DFT results

Q: What does PET-OMAD-S (machine-learned potential) give for cubic ordered Si0.125Ge0.875 (P-43m, No. 215) (under biaxial strain of +0.8% in the (111) plane)?
A: The E(ε) − E(0) is 1.369 meV/atom and the mean biaxial stress (tension positive) is 1.199 GPa.

Task: estimate the DFT-PBEsol result for orthorhombic Sn2NiCu2Ag3 (Pmm2, No. 25) (under biaxial strain of -1% in the (010) plane).
Answer: lattice constant a 4.425 Å, lattice constant b 5.712 Å, unit-cell edge length c 4.968 Å, density 9.877 g cm⁻³, average nearest-neighbor distance 2.694 Å and shortest bond length from Ni to its first coordination sphere 2.634 Å

Q: What does HSE06@PBE give for PbSbAsO6 (P-31c) (-1.2% biaxial strain in the (0001) plane)?
A: The computed band-gap energy is 3.45 eV.

Task: estimate the PBE+U result for rhombohedral Au5RuGd3 (R-3, No. 148).
Answer: computed lowest unoccupied minus highest occupied band energy on the Brillouin-zone sampling grid (can exceed the band gap, 0 if smaller than 0.1 eV) 0.00 eV

Q: What does DFT-PBEsol give for rhombohedral Au3AsS3 (R3c, No. 161) (fixed Ag3AsS3 cell) (remark: without LO-TO splitting)?
A: The highest Γ-point phonon frequency is 365 cm⁻¹.

Q: What does DFT-PBEsol give for PbZnSeTe (R3m)?
A: The density is 7.842 g cm⁻³, the average nearest-neighbor distance is 2.838 Å, the lattice constant a is 4.131 Å, the unit-cell edge length c is 20.60 Å and the ⟨d_NN⟩ (Pb site, 6-fold coordination) is 3.111 Å.

In the lab, NiCaSi2O6 (C2/c) shows a = 9.734, b = 8.891, c = 5.228 Å (single crystal, single-crystal X-ray diffraction, on the paper's own axes).
Task: estimate the PBE+U result for NiCaSi2O6 clinopyroxene.
Answer: lattice constant a 9.873 Å, lattice constant b 8.985 Å, unit-cell edge length c 5.301 Å and conventional-cell β 106.2 deg

Task: estimate the DFT-PBE result for monoclinic TiSi3O8 (C2/m, No. 12).
Answer: average volume per atom 8.7 Å³/atom

Q: What does DFT-PBE give for rhombohedral SnHfMg2O6 (R3, No. 146)?
A: The elastic stiffness constant C33 is 255.6 GPa, the elastic stiffness constant C44 is 90.61 GPa, the ν_H is 0.263, the isotropic aggregate V_P is 6.600 km s⁻¹, the S-wave velocity of the polycrystalline material is 3.743 km s⁻¹ and the Θ_D (elastic) is 547.1 K.

Q: What does DFT-PBEsol give for SnSi5Ge6 (C2) (+2% biaxial strain in the (010) plane)?
A: The lowest ω_opt(Γ) (< 0 if imaginary) is 74.05 cm⁻¹.

When BP (F-43m) is measured, the volume is 11.68 Å³/atom (diffraction).
Q: What does PBE+D3(BJ) give for rhombohedral BP (R-3m, No. 166)?
A: The average volume per atom is 11.5 Å³/atom.

Q: What does PET-MAD-S 1.6 (machine-learned potential) give for tetragonal Nb2Ti2CN3 (I4/mmm, No. 139) ([110], [001] shear strain component = +2.4%)?
A: The E(ε) − E(0) is 1.668 meV/atom and the shear stress σ_s is 2.182 GPa.

Task: estimate the DFT-PBEsol result for orthorhombic Ni2CoMn (Pmmm, No. 47).
Answer: average volume per atom 10.7 Å³/atom

Q: What does DFT-PBEsol give for tetragonal ZnPtY (I4mm, No. 107)?
A: The average volume per atom is 18.6 Å³/atom.

Task: estimate the DFT-PBEsol result for cubic Ni3Y (Pm-3m, No. 221).
Answer: density 8.059 g cm⁻³, average nearest-neighbor distance 2.683 Å, lattice constant a 3.794 Å and ⟨d_NN⟩ (Ni site, 12-fold coordination) 2.683 Å

Q: What does DFT-PBE give for Ba2BiTaO6 (C2/m)?
A: The electron band mass is 0.49 m_e.